Computed values

Calculations on α-quartz SiO2 (space group P3221, no. 154) with BKS (force field) yield a volume per atom of 12.7 Å3/atom. In experiments on it, the volume is 12.56 Å³/atom (diffraction).